Calculated properties

At the GW (G0W0 from r²SCAN) level, monoclinic lanthanum vanadate shows a computed VBM–CBM gap of 5.72 eV. As measured, it has a band gap of 3.5 eV (monoclinic monazite, powder).
According to r2SCAN, LaMg2CrN4 in Pmn21, orthorhombic has a computed VBM–CBM gap of 0.15 eV.
At the HSE06 level, C15H21Br3 in R3, rhombohedral shows a computed VBM–CBM gap of 4.48 eV.
According to HSE06, CrCmOS2 in C2/m, monoclinic has a computed VBM–CBM gap of 1.37 eV.
At the r²SCAN+rVV10 level, C16H10O4 in P-1, triclinic shows a computed VBM–CBM gap of 2.84 eV.
At the HSE06 level, Ca7CrN6 in Pbcn, orthorhombic shows a computed VBM–CBM gap of 1.77 eV.
At the HSE06 level, La2GeSi2 in Cmcm, orthorhombic shows a computed VBM–CBM gap of 0.00 eV.
According to HSE06, PbTe3 in P4/mmm has a computed VBM–CBM gap of 0.00 eV.
According to HSE06, RbLi2PSe4 in I-42m has a computed VBM–CBM gap of 2.43 eV.
According to HSE06, BaB2H6 in R3m has a computed VBM–CBM gap of 4.80 eV.
According to r2SCAN, La2Rh3IrGe4 in P-4m2, tetragonal has a computed VBM–CBM gap of 0.00 eV.
According to HSE06, CuSeO3 in P21/c has a computed VBM–CBM gap of 3.68 eV. Measurements on CuSeO3 (phase not stated) find a band gap of 3.9 eV.
At the HSE06 level, CaPtAuSb2 in P21/m shows a computed VBM–CBM gap of 0.00 eV.
According to HSE06, C22H22N6O4 in P-1, triclinic has a computed VBM–CBM gap of 3.59 eV.
According to r2SCAN, Sc4NiPd2 in R-3m has a computed VBM–CBM gap of 0.00 eV.
According to HSE06, C14H14CuN4O6 in P-1, triclinic has a computed VBM–CBM gap of 2.64 eV.